Crystal, Symmetry, System, Method, Remark, Result, experiment
a-InGaZnO (In:Ga:Zn = 1:1:2), -, "In atom (bonded to 6 O; 3.97 Å from the defect) at an O vacancy (charge +2; the missing O was bonded to 2 Ga and 1 Zn; nearest metals Ga at 2.1 Å, Zn at 2.4 Å, Zn at 3.1 Å, Ga at 3.2 Å and Zn at 3.5 Å)", LAK on r2SCAN geometries, "such values missed their lab check, which had only other elements; a learned potential made the glass", indium-115 quadrupolar coupling C_Q -308 MHz, -
nitrogen substituting for oxygen in amorphous indium gallium zinc oxide (In:Ga:Zn = 5:1:3), -, "O site, original bond lengths Zn–O 1.99 Å, In–O 2.08 Å, Zn–O 2.12 Å, In–O 2.19 Å, EF at the CBM, referenced to ½N2 and ½O2", DFT-HSE06, "a learned potential made the glass; not checked against measurements, and a related check on crystals missed; a single hole may be bound too weakly; one site in one model; may include the glass's own relaxation", "E_form, charge state 0 4.56 eV", -
monoclinic hafnium dioxide, -, "pair made of Si at the Hf position and a H interstitial defect (Si_Hf–H_i), charge -1, C1 symmetry, local vibrational mode: the highest of 6, mainly a stretch of Si-H", RPBE at r2SCAN's lattice, -, harmonic vibrational frequency 2700 1/cm, -
the aqueous cleavage of the In-O bond of [In(OH)3-OSi(OH)3]⁻ (a cluster model of a silicate of In) by H3PO4, -, "3 further explicit waters, etchant at 1 mol/L, a path on which the metal first binds the new group", ωB97M-V/C-PCM//B3LYP-D4, "this method missed its lab check; the change with temperature is unreliable; the metal has fewer neighbors than in many solids, so may react far more easily than its film; the metal may hold too few waters; ωB97M-V's barriers on metals are below measured ones; forms with a further bridge, which can be much lower, were left out", "log₁₀(k_TST/s⁻¹) per bond (80 °C, [etchant] = 1 M) 5.5; log₁₀(k_TST/s⁻¹) per bond (160 °C, [etchant] = 1 M) 6.8", -
gaseous GaMe3(AsH3)⁺, -, "doublet, cation of: (arsine)trimethylgallium", ωB97X-D3(BJ), -, maximum C-Ga-C angle 143 °, -
"O-deficient site (V_O) with 2 H added, close to the a-HfO2/a-In3GaZn2O8 interface", -, at a depth of 0.5 Å in amorphous In3GaZn2O8 from interface 2, DFT-HSE06, one site in one model, total spin magnetic moment (q = +2) 0.00 μ_B, -
Al–Cp bond cleavage in CpAl(CH3CH(CH2)CH3)2* yielding Al(CH3CH(CH2)CH3)2* and surface-bound Cp on the Al/Co termination of CoAl(110), -, -, harmonic transition-state theory on r2SCAN+rVV10//rev-vdW-DF2, "the same calculation in rev-vdW-DF2 missed its lab check on barriers; the energy of spin polarization is rev-vdW-DF2's; the barrier may be too low, as DFT didn't follow the whole path; the slab's lower magnetic state isn't used", "200 °C forward rate constant, log10(k/s⁻¹) 5.3; 300 °C forward rate constant, log10(k/s⁻¹) 6.8; 400 °C forward rate constant, log10(k/s⁻¹) 7.9; log10 of the backward rate constant in site⁻¹ s⁻¹ at 300 °C and unit coverages 5.9; log10 of the reaction probability per gas-surface collision at 300 °C 0.0", -
WCl6(ads) on clean W(110), -, "coverage 0.88 per nm², reacted: split into WCl4 (on W) and 2 × Cl (on W), 2 W-Cl bonds opened", vdW-DF2, -, shortest W–W adsorbate–surface bond 2.66 angstrom, -
Zr + Tc system (two neutral atoms in free space), -, "pair potential normalized to the Coulomb repulsion of the bare nuclei, lowest electronic state obtained", scalar-relativistic r2SCAN, not checked against measurements, Coulomb screening function at an internuclear distance of 0.7 Å 0.0237; Coulomb screening function at an internuclear distance of 0.8 Å 0.0164; Coulomb screening function at an internuclear distance of 0.9 Å 0.0110, -
bixbyite indium sesquioxide, "Ia-3, no. 206", "Cu at the In position (Cu_In), charge 0, spin 1, on the In site with 6 O at a mean 2.18 Å, about S6 symmetry, nucleus: In with 6 O at 2.14 to 2.23 Å, 6.36 Å from the atom with the most spin, mean of 6 alike", r2SCAN on HSE06 geometries, -, integrated spin magnetization in the atom's Voronoi volume 0.000 electrons, -
Mo(C2H5)F3* → MoF3* + C2H5* on Mo(110), -, -, rev-vdW-DF2, this method puts whole depositions too far uphill, reaction energy at infinite separation of the adsorbed species -0.32 eV, -
"PH3 adsorbate on hydroxylated hexagonal wurtzite ZnO(10-10) with surface densities of 3.0 nm⁻² terminal OH, 3.0 nm⁻² bridging OH and 3.0 nm⁻² H2O", -, "intact molecule, surface coverage 0.75 nm^-2", r2SCAN+rVV10, -, "q_ads (Bader, net) 0.03 e; vacuum energy level shift on adsorption -0.13 eV", -
gaseous TiCp(NH2)⁺, -, "doublet, cation of: amido(cyclopentadienyl)titanium", ωB97X-D3(BJ), -, Hirshfeld charge q(Ti) 0.76 e; charge on the Cp moiety from Hirshfeld population analysis 0.29 e; Hirshfeld fragment charge of the amide (NH2) ligand -0.05 e; Hirshfeld spin population on the Ti atom 0.97; Hirshfeld spin population on the Cp ligand 0.04; Hirshfeld Nα − Nβ for the amido ligand -0.02, -
an N dangling bond (backed by two Ga and one Al) near the interface of Al2O3 on Al0.25Ga0.75N(0001), -, "1.1 Å into the Al0.25Ga0.75N from interface 2, the N face, (000-1), of Al0.25Ga0.75N against Al2O3, total charge 0, reaction: N-H + H′2 → N-H′ + HH′", HISS, one path at one site in one model; not checked against measurements, "forward energy barrier 2.92 eV; ETS − EFS 2.92 eV; energy difference between final and initial states, E_f − Ei 0.00 eV", -
SrPtSn, "Pnma, no. 62", b is the shortest and c the longest lattice vector, DFT-r2SCAN, -, cell parameter a 7.696 angstrom; b lattice parameter 4.746 angstrom; cell length c 8.011 angstrom, "a = 7.642, b = 4.707, c = 7.996 Å (powder X-ray diffraction, on the paper's own axes)"
Rh(111) with adsorbed BCl, -, -, rev-vdW-DF2, this method missed its lab check, "formation energy E_f with respect to gaseous BH3, HCl and H2 -2.86 eV", -
the reaction CHCC* → CH* + C2* on CoSi(100), -, -, non-spin-polarized r2SCAN+rVV10//rev-vdW-DF2 in VASP, the same calculation in rev-vdW-DF2 missed its lab check; these minima needn't be the lowest, forward energy barrier measured from the nearest reactant-side minimum along the reaction path 1.022 eV; reverse Ea from the product-side minimum next to the TS 0.506 eV, -
(110) surface of silicon with every outermost atom terminated by a single hydrogen atom, -, "etch step (*Si)(*SiH)2SiCl + HCl(g) → (*Si)(*SiH)SiCl2 + *SiH2 (HCl breaking the Si-Si chain bond), 1.25 nm² surface cell", HSE06-D3(BJ)//r2SCAN+rVV10, not checked against measurements, reactant adsorption energy (negative if bound) -0.22 eV; E(product) − E(separated reactants) 0.83 eV, -
O interstitial in amorphous In-Ga-Zn-O (In:Ga:Zn = 5:1:6), -, "at a site where it rests at charge 0 as a peroxide ion, with O bonded to Zn at 2.05 Å, Zn at 2.16 Å, In at 2.22 Å, and O bonded to Zn at 1.94 Å, Zn at 2.24 Å, In at 2.32 Å, Zn at 2.46 Å", HSE06 (relaxed in HSE06), "a learned potential made the glass; not checked against measurements, and a related check on crystals missed; one site in one model", (0/-) defect level below the bottom of the conduction band 0.23 eV; (-/2-) defect level below the bottom of the conduction band 1.22 eV; (0/2-) defect level above the top of the valence band 1.45 eV; (0/-) defect level above the top of the valence band 1.94 eV; (-/2-) defect level above the top of the valence band 0.95 eV, -
bulk SnO2 (P42/mnm) in which Pb substitutes for 4.17 mol% of the Sn (dopant density 1.1×10²¹ cm⁻³), -, "periodically repeated neutral dopants, lattice constants fixed at the undoped r2SCAN values, no SOC", HSE06 on r2SCAN geometries, not checked against measurements, cell volume times rms matrix element of the dopant potential between conduction states separated by 0.65 Å⁻¹ and lying 1.50 eV from the band edge 170 eV Å³, -
reaction Ni(dmap)2* → Ni(CH3N(CH3)CHCH(CH3)O)(dmap)* + H* on Ni/Si-terminated NiSi(111), -, dmap: 1-dimethylamino-2-propoxide, RPBE//rev-vdW-DF2, the surface itself rearranges; DFT didn't follow the whole path, "activation barrier relative to the adsorbed reactant 2.04 eV; Ea,app (from the gas-phase reactant) 1.64 eV", -
β-trisilicon tetranitride, "P63/m, no. 176", "pair made of B at the Si position and C at the N position (B_Si–C_N), lowest formation energy configuration for each q", DFT-HSE06, not checked against measurements, "change in defect formation energy at -1.5% volumetric strain under hydrostatic deformation, charge state 0 -146 meV; change in defect formation energy at +1.5% volumetric strain under hydrostatic deformation, charge state 0 134 meV; E_form(ε_biax = -2%) − E_form(ε_biax = 0), (001) plane, q = 0 40 meV; E_form(ε_biax = +2%) − E_form(ε_biax = 0), (001) plane, q = 0 -162 meV; ΔE_form (-1% strain, uniaxial stress ∥ [100], q = 0, most stable orientation) 6 meV; ΔE_form (+1% strain, uniaxial stress ∥ [100], q = 0, most stable orientation) -25 meV", -
Pca2_1 Hf0.5Zr0.5O2 (110) slab in vacuum (8 cation layers), -, "polar axis [001], Hf planes alternating with Zr planes, O → 2 F substitution at a coverage of 3 per 37 Å² on each surface", r2SCAN+rVV10, not checked against measurements; it may have no barrier to the lower form; only metastable, bond length averaged over surface fluorine atoms attached to 1 cation 1.88 angstrom; mean QTAIM charge of surface fluorine bonded to 1 cation -0.65 e; mean d(M–F_2c) at the surface 2.14 angstrom; average Bader charge on surface F atoms bonded to 2 cations -0.75 e; mean d(M–F_3c) at the surface 2.26 angstrom; average Bader charge on surface F atoms bonded to 3 cations -0.77 e, -
wurtzite gallium(III) nitride, "P63mc, no. 186", "N-on-Ga antisite defect (N_Ga), charge -1, spin 1/2, about Cs symmetry, nucleus: Ga with 4 N at 1.86 to 1.97 Å, 3.45 Å from the atom with the most spin", DFT-HSE06, the isotropic part lacks core polarization, ⁶⁹Ga principal hyperfine coupling constant (smallest in magnitude) -8.08 MHz; ⁶⁹Ga principal hyperfine coupling constant (second largest in magnitude) -9.04 MHz; principal value of A(⁶⁹Ga) with the greatest magnitude -9.66 MHz, -